Computed values

We ran HSE06 on CdMnTe₂ (#156) (pressure: 1.5 GPa) and found that its largest spin moment on one atom is 4.470 μB. We ran PBE+U on Eu4Ta2O9 (P-3m1) and found that its largest spin moment on one atom is 6.740 μB. We ran PBE on Hf₄Fe₇Ge₆ (#229) and found that its largest spin moment on one atom is 1.170 μB. When Ca₃CoGe₅O₁₄ (#150) is calculated with PBE+U, the largest spin moment on one atom is 2.730 μB. We ran rev-vdW-DF2 on BiMnS₃ (#12) and found that its largest spin moment on one atom is 2.576 μB. When CuCo₂O₄ (#74) is calculated with r2SCAN, the largest spin moment on one atom is 2.750 μB. When Co₂InCrO₅ (#194) is calculated with r2SCAN, the largest spin moment on one atom is 3.050 μB. We ran PBE on Mn₃Sn (#194) (ε_biax = +1.6% in the (0001) plane) and found that its largest spin moment on one atom is 1.676 μB. Measurements on unstrained Mn3Sn (P63/mmc) find an ordered moment of 3 μB (for Mn, by neutron diffraction). When Mn₂As (#129) is calculated with LDA, the largest spin moment on one atom is 1.953 μB. Experimentally, Mn2As (Cu2Sb (C38) type, P4/nmm) has an ordered moment of 3.7 μB (for Mn, 298 K, A site, neutron diffraction). When Co3O4 (Fd-3m) is calculated with LDA, the largest spin moment on one atom is 2.114 μB. When it is measured, the ordered moment is 3.02 μB (normal spinel, for Co). We ran PBE+U on Fe₂ZrO₅ (#63) and found that its largest spin moment on one atom is 4.300 μB. We ran PBE on Gd₂O₃ (#115) and found that its largest spin moment on one atom is 6.872 μB. We ran r2SCAN on CdCuAl4O8 (F-43m) and found that its largest spin moment on one atom is 0.634 μB. When Mn₂Mo₂O₇ (#43) is calculated with PBE+U, the largest spin moment on one atom is 4.600 μB. We ran PBE+U on Cr₃Ag₄CuO₈ (#3) and found that its largest spin moment on one atom is 2.930 μB. We ran PBE+U on CrTaO₄ (#109) and found that its largest spin moment on one atom is 2.818 μB. When Ce₂SnS₅ (#55) (ε_biax = +1% in the (100) plane) is calculated with PBEsol, the largest spin moment on one atom is 0.602 μB. As measured, unstrained Ce2SnS5 (Pbam) has an ordered moment of 1.15 μB (for Ce, in the basal plane, 1.8 K, SQUID magnetometry). When MnNiP (#62) is calculated with PBE, the largest spin moment on one atom is 2.340 μB. When CoRuGeSi (#4) is calculated with LDA, the largest spin moment on one atom is 0.477 μB. When MnSe (#119) is calculated with SCAN, the largest spin moment on one atom is 4.173 μB. When a 2D sheet of VTe₂ is calculated with r2SCAN, the largest spin moment on one atom is 1.212 μB. When CsMnV2O7 (P2/c) is calculated with r2SCAN, the largest spin moment on one atom is 3.720 μB. We ran PBE+U on BiMnCo₂O₆ (#63) and found that its largest spin moment on one atom is 2.720 μB. When MgFe₃Ge₂O₈ (#12) is calculated with PBE+U, the largest spin moment on one atom is 3.740 μB.